Simulation summary

[HSE06] Cd4HgSe2Te3 in R3m, (010) surface, 9.0 Å film: surface energy = 0.20 J/m²
[PBEsol] CsNdHgSe3 in Cmcm: lattice constant a = 4.318 Å, lattice constant b = 15.82 Å, lattice constant c = 11.11 Å [lab value: a = 4.32, b = 15.777, c = 11.198 Å (153 K, diffraction, on the paper's own axes)]
[PBEsol] BaSr2Fe3O9 in P-3m1: volume = 11.1 Å³ per atom
[LDA] SnTeS4 in C2/m, 2D sheet, 3 layers: hole mass (harmonic mean over directions) = 0.486 m_e
[HSEsol] HfIrCoIn(110) slab in F-43m, 9.0 Å film: net moment = 0.28 μB per atom
[r2SCAN] delafossite CuInO2, Zn on the In site (Zn_In), 1 in 7: net spin moment of the cell = 1 μB, largest spin moment on one atom = 0.138 μB
[vdW-DF-cx] θ-TaN, Ga on the Ta site (Ga_Ta), 1 in 18: density of states within about 0.4 eV of the Fermi level = 0.253 states/eV per atom
[PBEsol] Ir2CoNiAl4 in P4/mmm, Fe on the Ni site (Fe_Ni), 1 in 4: substitution energy = 0.40 eV
[PBEsol] La12PdAuIn4 in P-62m: elastic constant C33 = 49.38 GPa, elastic constant C44 = 23.23 GPa, highest zone-centre vibration of the computed cell = 128.5 cm⁻¹, Poisson's ratio (Hill average) = 0.322, longitudinal speed of sound in a polycrystal = 2.992 km/s, transverse speed of sound in a polycrystal = 1.534 km/s
[mBEEF] Cs2BiF6 in Fm-3m, (111) surface, 10.7 Å film (remark: doubtful: it includes the strain energy of another functional's geometry): surface energy = 0.09 J/m²
[SevenNet-0 (machine-learned potential)] FeCoNi2 in P-3m1: shear modulus (Hill average) = 74.74 GPa, Young's modulus (Hill average) = 198.1 GPa, elastic constant C11 = 238.2 GPa, elastic constant C12 = 128.6 GPa, elastic constant C13 = 143.0 GPa, elastic constant C33 = 488.5 GPa
[r2SCAN+SOC] CrPdAs in Pnma, (010) surface, 3.8 Å film: density of states within about 0.2 eV of the Fermi level = 0.553 states/eV per atom, largest spin moment on one atom = 3.780 μB, largest orbital moment on one atom, in size = 0.013 μB
[PBEsol] Bi3AsS3(010) slab in P2_1/m, 10.3 Å film: surface energy = 0.52 J/m²
[LDA] CdZn3S2Se2 in Amm2 (remark: doubtful: it includes the strain energy of another functional's geometry): energy of formation = -0.70 eV per atom
[LDA+U] HfTiV2O8 in Pm: net moment = 0.17 μB per atom
[HSE06] Ta3AsP2 in P-6m2, (11-20) surface, 5.0 Å film: density of states within about 0.2 eV of the Fermi level = 0.571 states/eV per atom